First-principles data

| Formula | Symmetry | System | Functional | Calculated band gap [eV] | experimental value |
|---|---|---|---|---|---|
| monoclinic WGeSi | #15 | - | mBEEF | 0.00 | - |
| delafossite PdCoO2 | R-3m | +1.2% shear strain between [11-20] and [0001] | revTPSS | 0.00 | unstrained PdCoO2 (R-3m): band gap = 0 eV (a metal, no gap) |